HgNaBr2 (space group R-3m, #166) by PET-OMat-S (machine-learned potential) (remark: without LO-TO splitting) → top zone-centre optical mode 129 1/cm
AsMn2SbO6 (space group R3m, #160) by MACE-MPA-0 (machine-learned potential) (remark: without LO-TO splitting) → top zone-centre optical mode 604 1/cm
NiSi2 (space group Fm-3m) by DFT-PBEsol (remark: without LO-TO splitting) → top zone-centre optical mode 330 1/cm
Al3InP4 (space group P-43m), -0.5% biaxial strain in the (001) plane by PBE+D3 (remark: without LO-TO splitting) → top zone-centre optical mode 429 1/cm
wurtzite InN (space group P63mc), -1% biaxial strain in the (11-20) plane by DFT-PBEsol (remark: without LO-TO splitting) → top zone-centre optical mode 568 1/cm [lab value: InN (F-43m): highest zone-centre phonon 457 cm⁻¹ (film, Raman scattering)]
BiSbSe2Te, sheet, +1% biaxial strain in its plane by MACE-MPA-0 (machine-learned potential) (remark: without LO-TO splitting) → top zone-centre optical mode 192 1/cm
VTe2, 2D form, constrained to the TaTe2 lattice by DFT (LDA) (remark: without LO-TO splitting) → top zone-centre optical mode 286 1/cm
Cd2PI (space group R3m, #160), biaxially strained by +0.75% in the (0001) plane by PBE+D3(BJ) (remark: without LO-TO splitting) → top zone-centre optical mode 300 1/cm